{"formula": "HoCsSiS4", "sg": "#19", "xc": "HSE06", "remark": "4f levels left out", "theoretical VBM–CBM gap [eV]": 3.98}
{"formula": "U2Rb2O7", "sg": "#14", "xc": "r²SCAN", "theoretical VBM–CBM gap [eV]": 2.09}
{"formula": "MgAsSe3", "sg": "#12", "xc": "r²SCAN+rVV10", "theoretical VBM–CBM gap [eV]": 1.56}
{"formula": "ordered Rb0.5K0.5Te", "sg": "#26", "xc": "HSE06", "theoretical VBM–CBM gap [eV]": 1.57}
{"formula": "SnZnTi6", "sg": "#187", "xc": "r²SCAN", "theoretical VBM–CBM gap [eV]": 0.00}
{"formula": "LiCl", "sg": "#186", "experiment": "LiCl (Fm-3m): band gap = 9.4 eV", "xc": "HSE06+D3", "theoretical VBM–CBM gap [eV]": 7.56}
{"formula": "CuC2H4SI", "sg": "P4/n", "xc": "HSE06", "theoretical VBM–CBM gap [eV]": 2.62}
{"formula": "Tl2Se3", "sg": "#15", "xc": "HSE06", "theoretical VBM–CBM gap [eV]": 1.11}
{"formula": "Sn7PdPb8Te16", "sg": "#8", "xc": "r²SCAN", "theoretical VBM–CBM gap [eV]": 0.00}
{"formula": "Y2CaO4", "sg": "#227", "xc": "r²SCAN+rVV10", "theoretical VBM–CBM gap [eV]": 4.79}
{"formula": "NbO2F", "sg": "#9", "experiment": "NbO2F (alloy, Pm-3m): band gap = 3.1 eV (diffuse reflectance)", "xc": "r²SCAN+rVV10", "theoretical VBM–CBM gap [eV]": 2.99}
{"formula": "Nb8Ti8InSb7O48", "sg": "#1", "case": "start: r²SCAN", "xc": "GW (G0W0 from r²SCAN)", "theoretical VBM–CBM gap [eV]": 3.46}
{"formula": "Sc7YAg8Cs16Br48", "sg": "#225", "xc": "HSEsol", "theoretical VBM–CBM gap [eV]": 4.06}
{"formula": "Al2GaAs3", "sg": "#9", "xc": "HSE06", "theoretical VBM–CBM gap [eV]": 2.09}
{"formula": "afwillite (Ca3Si2O6(OH)2·2H2O)", "xc": "HSE06", "theoretical VBM–CBM gap [eV]": 6.63}
{"formula": "Mg3BN3", "sg": "P63/mmc", "xc": "TASK", "theoretical VBM–CBM gap [eV]": 2.89}
{"formula": "hexagonal Na2CO3", "xc": "r²SCAN+rVV10", "theoretical VBM–CBM gap [eV]": 4.00}
{"formula": "Mg16Ge7Si8CN32", "sg": "#8", "xc": "r²SCANh", "theoretical VBM–CBM gap [eV]": 3.77}
{"formula": "weberite-type TaHo3O7", "xc": "HSE06", "remark": "4f levels left out", "theoretical VBM–CBM gap [eV]": 5.17}
{"formula": "Al10Si2O19", "sg": "#6", "xc": "HSE06", "theoretical VBM–CBM gap [eV]": 5.79}
{"formula": "Al14Mg3O24", "sg": "#8", "xc": "HSE06", "theoretical VBM–CBM gap [eV]": 6.44}
{"formula": "Pb3Na2I8", "sg": "#12", "xc": "HSE06", "theoretical VBM–CBM gap [eV]": 3.38}
{"formula": "rhombohedral TiBaO3", "sg": "#160", "experiment": "TiBaO3 (perovskite, P4mm): band gap = 3.3 eV (approximate)", "xc": "DD-r²SCANH with spin-orbit coupling", "theoretical VBM–CBM gap [eV]": 4.47}
{"formula": "TiCu4S4", "sg": "#121", "xc": "HSE06", "theoretical VBM–CBM gap [eV]": 2.40}